When unstrained NaSbO3 (ilmenite, R-3) is measured, the band gap is 3.6 eV. Calculations on sodium antimonate in R3̄, No. 148 (keeping the NaBiO₃ lattice) with HSE06@PBE yield a calculated Eg of 3.4 eV. With r²SCAN+D3(BJ), we obtain for magnesium germanium arsenide in I4̄2d, No. 122 (keeping the MgSiAs₂ lattice) a stiffness matrix element C13 of 68.54 GPa, a stiffness matrix element C33 of 81.48 GPa, a stiffness matrix element C44 of 44.19 GPa, a Poisson's ratio (Voigt–Reuss–Hill average) of 0.341, a polycrystalline P-wave velocity of 5.068 km s⁻¹ and a polycrystalline transverse sound velocity of 2.493 km s⁻¹. With MACE-MPA-0 (machine-learned potential), we obtain for C₇Mo₆W in P6̄m2, No. 187 an atomic volume of 10 Å3/atom. With DFT (r2SCAN), we obtain for Ba₂O₆SnZr in P4/mmm, No. 123 (+0.5% axial strain in the [100] direction) a cell length c of 8.292 Å, a density of 6.621 g/cm3, an average nearest-neighbor distance of 2.246 Å, a smallest first-neighbour distance of barium of 2.922 Å, a maximum first-shell bond length around barium of 2.973 Å and a mean transverse strain ε_trans of -0.110 %. When Fe2O3 (R-3c) is measured, the volume is 10.06 Å³/atom (diffraction). With rigid-ion Morse (force field), we obtain for α-ferric oxide in R3̄c, No. 167 an atomic volume of 10 Å3/atom. Experiment gives AuMn (phase not stated) a band gap of 0 eV (metallic, no gap). With LDA+SOC, we obtain for AuMn in Pm3̄m, No. 221 a calculated Eg of 0.0 eV. With DFT (r2SCAN), we obtain for Cu₃Ni in I4/mmm, No. 139 (+1% axial strain in the [100] direction) an avg. Fermi velocity vF of 5.938 10⁵ m/s, a total energy per atom referenced to zero strain of 0.299 meV per atom and a uniaxial stress (+ tensile, − compressive) of 1.008 GPa. Calculations on ordered Cd₀.₈Hg₀.₂S in Imm2, No. 44 (ε_biax = +2% in the (001) plane) with HSE06+D3(BJ) yield a calculated lowest direct bandgap of 1.665 eV. Calculations on C₄SiTa₃ in P4̄3m, No. 215 with SCAN yield an electronic density of states near the Fermi level (within about 0.2 eV) of 0.492 states/eV per atom. With DFT-PBEsol, we obtain for h-tungsten trioxide in P6/mmm, No. 191 (+1% axial strain in the [11̄00] direction) (remark: doubtful) a hole effective mass (harmonic mean over directions) of 1.840 m₀. With DFT-PBEsol, we obtain for Cu₄Ni₃ in C2/m, No. 12 (+1.5% axial strain in the [010] direction) a magnetization M of 0.0 μB/atom. Experimentally, unstrained CaSi2 (layered Zintl phase, R-3m) has a highest zone-centre phonon of 415 cm⁻¹ (powder, Raman spectroscopy). Calculations on calcium disilicide in P3̄m1, No. 164 (keeping the BaSi₂ lattice) with DFT-PBE (remark: doubtful: differences from other cells or methods may come from unequal k-meshes, smearings or other settings; without LO-TO splitting) yield a highest Γ-point phonon frequency of 345 cm^-1.